Computed values

hybrid DFT (HSE06) run on S3SeSr5Te (No. 8) finished: theoretical band gap = 3.03 eV
WC run on Ba2Bi3 (No. 71) finished: theoretical band gap = 0.00 eV [observed: band gap = 0 eV (a metal, no gap)]
optB88-vdW run on CoLa3Sb (No. 221) finished: theoretical band gap = 0.00 eV
HSE03 run on AlIn3N4 (No. 166) finished: theoretical band gap = 1.75 eV
M08-HX run on CdGa4P4Se (R3m), on the lattice of CdAl4P4Se finished: theoretical band gap = 4.22 eV
hybrid DFT (HSE06) run on NSiTi2 (No. 160) finished: theoretical band gap = 0.00 eV
hybrid DFT (HSE06) run on Cs2GaH6Na (No. 225), constrained to the Cs2NaInH6 lattice finished: theoretical band gap = 1.83 eV
r2SCAN+rVV10 run on Cu2Ga2Sn (P-3m1) finished: theoretical band gap = 0.00 eV